Computed values

Within DFT-PBEsol, cubic cesium lead bromide [Pm-3m] is found to have a volume of 40.4 Å³/atom. Experiment gives CsPbBr3 (Pm-3m) a volume of 40.45 Å³/atom (diffraction).
In6Co3Nd [Pmmn] was studied in DFT-PBE, where its volume equals 20.3 Å³/atom.
Ni4As3Bi [Pmm2] (-1.5% uniaxial strain along [100], other dimensions held) was studied in DFT-PBE, where its mean distance to the nearest neighbour equals 2.449 Å, its shortest distance from As to its first shell of neighbours equals 2.391 Å and its longest distance from As to its first shell of neighbours equals 2.745 Å.
CO2 [P6222] was studied in DFT-r2SCAN, where its calculated smallest direct gap equals 6.779 eV.
Within revPBE, Zn2CdMg3Te6 [P3m1] is found to have a hole mass (harmonic mean over directions) of 0.363 m_e.
ReSSe [R3m] was studied in DFT-PBE, where its density of states within about 0.2 eV of the Fermi level equals 0.699 states/eV per atom and its mean Fermi velocity equals 3.491 10⁵ m/s.
ScLuF6 [P-3m1] was studied in DFT-PBEsol, where its volume equals 12.7 Å³/atom.
Within DFT-PBE, NbTiN2 [P4/mmm] (uniaxially strained by +1.6% along [001], zero transverse strain) (remark: doubtful: the k-mesh, or the interpolation on it, may be too coarse) is found to have a density of states within about 0.2 eV of the Fermi level of 0.501 states/eV per atom and a mean Fermi velocity of 7.168 10⁵ m/s.
Within CHGNet 0.3.0 (machine-learned potential), Cu2Ni2Ru [C2/m] (+3% biaxial (100) strain at constant perpendicular cell length) is found to have an energy relative to the unstrained cell of 24.85 meV/atom and a mean in-plane stress, positive in tension of 9.806 GPa.
ZrNbCN [P4/mmm] (uniaxial strain ∥ [100]: -0.5%) was studied in MACE-MPA-0 (machine-learned potential), where its volume equals 11.7 Å³/atom.
Within rev-vdW-DF2, WMoP2Br2 [P-6m2] (at 0.5 GPa) is found to have a lattice constant a of 3.218 Å, a lattice constant c of 12.37 Å, a density of 7.511 g/cm³, a mean distance to the nearest neighbour of 2.549 Å, a shortest distance from P to its first shell of neighbours of 2.456 Å and a longest distance from P to its first shell of neighbours of 2.456 Å.
Within DFT-PBEsol, AlBN2 [P3m1] (-1.5% (0001) biaxial strain) is found to have an energy relative to the unstrained cell of 7.118 meV/atom and a mean in-plane stress, positive in tension of -9.409 GPa.